Computed values

Formula, Space group, System, measured, Method, Result
S₃SnZr, No. 148, -, "S3SnZr (Pnma): band gap = 1.16 eV (powder, optical measurement)", r2SCAN+rVV10, calculated smallest valence-to-conduction band separation at the same k-point 1.03 eV
alpha-quartz silica, No. 154, -, "SiO2 (P42/mnm): optical gap = 8.75 eV (single crystal, 290 K, optical absorption threshold)", HSE, calculated smallest valence-to-conduction band separation at the same k-point 8.15 eV
HfTiO₄ (hafnium titanate), No. 13, -, -, HSE, calculated smallest valence-to-conduction band separation at the same k-point 5.09 eV
Y2C3Te, C2/m, -, -, r2SCAN+rVV10, calculated smallest valence-to-conduction band separation at the same k-point 1.57 eV
BaPtO₃ (barium platinate), No. 194, -, -, HSE, calculated smallest valence-to-conduction band separation at the same k-point 1.62 eV; calculated energy gap including spin-orbit interaction 1.44 eV
BAs (boron arsenide), No. 186, -, "BAs (F-43m): smallest direct gap = 4.12 eV (298 K, ellipsometry); BAs (cubic, F-43m): band gap = 1.81 eV", HSE, calculated smallest valence-to-conduction band separation at the same k-point 3.28 eV; calculated energy gap including spin-orbit interaction 1.83 eV
NiTc2O8, P-3, -, -, r2SCANh, calculated smallest valence-to-conduction band separation at the same k-point 3.84 eV; density ρ 3.70 g/cm³; E_hull (compound itself excluded from the hull) -114 meV per atom
LiCaB9, P4/mmm, -, -, r²SCAN, calculated smallest valence-to-conduction band separation at the same k-point 0.25 eV
CuO₃Y, No. 12, spin polarisation off, -, r²SCAN, calculated smallest valence-to-conduction band separation at the same k-point 1.20 eV
BeHgTe₂, No. 122, -, -, HSE, calculated smallest valence-to-conduction band separation at the same k-point 1.63 eV; calculated energy gap including spin-orbit interaction 1.37 eV
Ca₇F₂H₁₂, No. 12, -, -, HSE, calculated smallest valence-to-conduction band separation at the same k-point 2.95 eV
SrCa(CO3)2, R-3, -, -, HSE, calculated smallest valence-to-conduction band separation at the same k-point 7.11 eV
Cl₄CuGa, No. 218, -, -, HSE, calculated smallest valence-to-conduction band separation at the same k-point 4.05 eV; density ρ 2.17 g/cm³; E_hull (compound itself excluded from the hull) -45 meV per atom
CaAs, P-62m, -, -, r2SCANh, calculated smallest valence-to-conduction band separation at the same k-point 1.69 eV; calculated energy gap including spin-orbit interaction 0.45 eV; density ρ 3.62 g/cm³; E_hull (compound itself excluded from the hull) -46 meV per atom
X2-yttrium orthosilicate, -, -, optical gap = 6.69 eV (8 K), HSE, calculated smallest valence-to-conduction band separation at the same k-point 6.51 eV
AlGaO₃, No. 13, -, "AlGaO3 (alloy, R-3c): band gap = 6.45 eV (film, XPS energy-loss onset)", HSE, calculated smallest valence-to-conduction band separation at the same k-point 6.10 eV; density ρ 5.31 g/cm³; E_hull (compound itself excluded from the hull) 26 meV per atom
SrCaW2O8, C2/m, -, -, PBE0, calculated smallest valence-to-conduction band separation at the same k-point 7.34 eV; density ρ 4.76 g/cm³; E_hull (compound itself excluded from the hull) 49 meV per atom
O₆Sb₂Sr₃, No. 148, -, -, HSE, calculated smallest valence-to-conduction band separation at the same k-point 4.19 eV; calculated energy gap including spin-orbit interaction 4.03 eV
HfO₆V₂, No. 12, -, -, HSE, calculated smallest valence-to-conduction band separation at the same k-point 2.82 eV
K₃S₄Sc₂Se₂Y, No. 12, -, -, HSE, calculated smallest valence-to-conduction band separation at the same k-point 3.29 eV; density ρ 3.21 g/cm³; E_hull (compound itself excluded from the hull) 18 meV per atom
Cd2Zn4(NH2)3F9, Cmc21, -, -, HSE, calculated smallest valence-to-conduction band separation at the same k-point 4.26 eV; calculated energy gap including spin-orbit interaction 4.23 eV; density ρ 4.08 g/cm³; E_hull (compound itself excluded from the hull) 36 meV per atom
Ba₄OSb₂, No. 107, -, -, HSE, calculated smallest valence-to-conduction band separation at the same k-point 1.20 eV
AlGaS₂, No. 160, -, -, HSE, calculated smallest valence-to-conduction band separation at the same k-point 3.29 eV; calculated energy gap including spin-orbit interaction 2.11 eV
Mg₅SSe₃Te, No. 160, -, -, HSE06+D3, calculated smallest valence-to-conduction band separation at the same k-point 2.16 eV; calculated energy gap including spin-orbit interaction 0.76 eV; E_hull (compound itself excluded from the hull) 38 meV per atom